Simulation summary

Measurements on MoSSe (P3m1) find a band gap of 1.96 eV (film, 1 layer, 13 K, scanning tunnelling spectroscopy). Within r2SCAN meta-GGA, a 2D form of hexagonal MoSSe (space group No. 186) (1-layer) is found to have a computed energy band gap of 1.76 eV. As measured, Sc2Ni2Sn (P4/mbm) has a = 7.093, c = 3.38 Å (diffraction). Within DFT-LDA, Sc2Ni2Sn (space group P4/mbm) is found to have a unit-cell parameter a of 6.992 Å, a c-axis lattice parameter of 3.247 Å, a D_calc of 6.821 g/cc, a mean NN distance of 2.581 Å and a separation of the closest pair of atoms of 2.461 Å. SnSiGe2 (space group R3m) was studied in PET-OMAD-S (machine-learned potential), where its ΔHf equals 0.08 eV atom⁻¹. orthorhombic zirconium titanium tungsten nitride ZrTiW2N2 (010) (space group No. 38) (film 10.6 angstroms in thickness) was studied in GGA-PBE (remark: doubtful: the cells may differ in a second way, such as a distortion that only some of them made, so their differences needn't come from the stated change), where its mean NN distance equals 2.088 Å, its slab thickness d between the centres of the outermost atoms equals 9.512 Å and its separation of the closest pair of atoms equals 1.987 Å. As measured, GaSe (phase not stated) has an ionisation energy of 5.4 eV. A sheet of gamma-GaSe (space group R3m) (1 layer) was studied in vdW-DF, where its ionisation energy equals 5.94 eV. Within GGA-PBE, α-Fe (001) (film 14.2 angstroms in thickness) is found to have a mean NN distance of 2.447 Å, a slab thickness d between the centres of the outermost atoms of 12.79 Å and a separation of the closest pair of atoms of 2.440 Å. A neutral S interstitial in Sn6S3SeTe2 (space group P-1) (24-atom cell, from the pure elements) was studied in GGA-PBE (remark: doubtful: it includes the strain energy of another functional's geometry), where its defect formation energy equals 2.36 eV. In the lab, Cu (Fm-3m) shows a mean surface energy of 1.725 J/m² (crystal-vapour). The (0001) surface of 4H-Cu (space group P63/mmc) (6.3 Å film) was studied in PET-OMat-S (machine-learned potential), where its E_surf equals 1.43 J/m².